Computed values

RS-DDH predicts that rhombohedral Al₄C₃ has a computed band gap of 2.17 eV. Experiment gives Al4C3 (R-3m) a band gap of 3.0 eV (approximate value).
DFT-HSE06 gives Rb3KS2 (space group P-4m2) a computed band gap of 2.95 eV.
DFT-HSE06 gives MgCN₂ (space group R-3m, #166) (biaxial ε∥ = -1%, (0001) plane) a computed band gap of 5.00 eV.
DFT-HSE06 predicts that TiMoN2 (space group Amm2) (on the lattice of WMoN2) has a computed band gap of 0.00 eV.
DFT-HSE06 gives elpasolite Cs₂NaInCl₆ (constrained to the Cs₂AgInCl₆ lattice) a computed band gap of 4.55 eV. In the lab, unstrained Cs2NaInCl6 (Fm-3m) shows an optical gap of 4.9 eV (powder, UV-vis absorption).
DFT-HSE06 gives VIr₃ (space group Pm-3m, #221) ([001] axis strained by +3%, remaining dimensions unchanged) a computed band gap of 0.00 eV.
M05-2X predicts that stannite-type Cu₂ZnGeS₄ (biaxial ε∥ = -1%, (001) plane) has a computed band gap of 4.52 eV. Measurements on unstrained Cu2ZnGeS4 (stannite, I-42m) find a band gap of 2.25 eV (300 K, direct).
DFT-r2SCAN gives Al2Ga2SnSb2Te (space group C2) a computed band gap of 0.96 eV.
TM predicts that ordered Hg₀.₂₅Mg₀.₇₅Te₀.₇₅Se₀.₂₅ (space group Pm, #6) has a computed band gap of 1.03 eV.
HLE16 predicts that Rb₂TlPO₄ (space group I-42m, #121) has a computed band gap of 4.48 eV.
DFT-HSE06 predicts that O-form P₂O₅ has a computed band gap of 7.43 eV. Experiment gives P2O5 (amorphous) an optical gap of 8.6 eV (UV absorption edge).
DD-PBE0 gives ordered CaS₀.₅Se₀.₅ (space group R-3m, #166) (uniaxial strain ε = -0.75% along [0001]) a computed band gap of 3.37 eV.
DFT-HSE06 gives scheelite YNbO₄ a computed band gap of 5.46 eV. When YNbO4 (C2/c) is measured, the optical gap is 4.3 eV (luminescence excitation spectrum).
r2SCAN50 gives ordered Cd₀.₆Hg₀.₄S₀.₈Te₀.₂ (space group Imm2, #44) (P = 4 GPa) a computed band gap of 3.15 eV.
PBEsol+SOC gives Y₂Ga (space group I4/mmm, #139) a computed band gap of 0.00 eV.
HSE12s+SOC predicts that W₂RuAl₃ (space group P6₃/mmc, #194) has a computed band gap of 0.00 eV.
DFT-HSE06 predicts that NbV₂Mo (space group C2, #5) has a computed band gap of 0.00 eV.
PBE0-1/3+SOC predicts that Cd₃Se₂Te (space group C2, #5) (constrained to the Hg₃Se₂Te lattice) has a computed band gap of 1.60 eV.
DD-RSH-CAM predicts that B4 MgO has a computed band gap of 7.21 eV. In experiments on MgO (Fm-3m), the band gap is 7.6 eV.
DFT-HSE06 gives Be2CuGaS4 (space group I-42m) a computed band gap of 3.41 eV.
DFT-HSE06 gives hexagonal PtSn (biaxial ε∥ = +1.6%, (11-20) plane) a computed band gap of 0.00 eV. In experiments on unstrained PtSn (B8_1, P63/mmc), the band gap is 0 eV (a metal, no gap).
mBJ predicts that Ca6SeS5 (space group P-62m) has a computed band gap of 3.47 eV.
WC gives ordered GeSe₀.₅Te₀.₅ (space group Pmm2, #25) a computed band gap of 0.00 eV.
AM05 predicts that BaNi₂P₂ (space group I4/mmm, #139) (P = 3 GPa) has a computed band gap of 0.00 eV. As measured, BaNi2P2 (122 type, I4/mmm) at ambient pressure has a band gap of 0 eV (a metal, no gap).
HSE06+D3(BJ) gives 3R-TaS₂ a computed band gap of 0.00 eV.
DFT (LDA) predicts that Rb₂VF₄ (space group I4/mmm, #139) (biaxial ε∥ = +0.5%, (001) plane) has a computed band gap of 0.53 eV.
HSEsol predicts that ordered Ge₀.₅Sn₀.₅O₂ (space group Cmmm, #65) has a computed band gap of 2.82 eV.
DFT-HSE06 gives Ti₂TaSi₃ (space group Pmmm, #47) a computed band gap of 0.00 eV.
r2SCAN+D3(BJ) gives CsKScBiTe₄ (space group P2/m, #10) a computed band gap of 1.74 eV.
r2SCAN50 gives ordered Cd₀.₂Mg₀.₈S₀.₄Se₀.₆ (space group R3m, #160) a computed band gap of 5.71 eV.
DD-RSH-CAM predicts that Rb₂ZnGeS₄ (space group I-42m, #121) (constrained to the Rb₂ZnGeSe₄ lattice) has a computed band gap of 4.57 eV.
DFT-HSE06 gives Mg₅ZnO₆ (space group P-6m2, #187) (P = 4 GPa) a computed band gap of 4.52 eV.